DFT-r2SCAN gives rhombohedral Li8O6Pb (R-3, No. 148) (-0.8% uniaxial deformation along [0001]) a CBM effective mass of 0.72 m_0. DFT-PBEsol gives alarsite (AlAsO4) a cell volume per atom of 14 Å^3/atom. As measured, it has a volume of 13.66 Å³/atom (diffraction).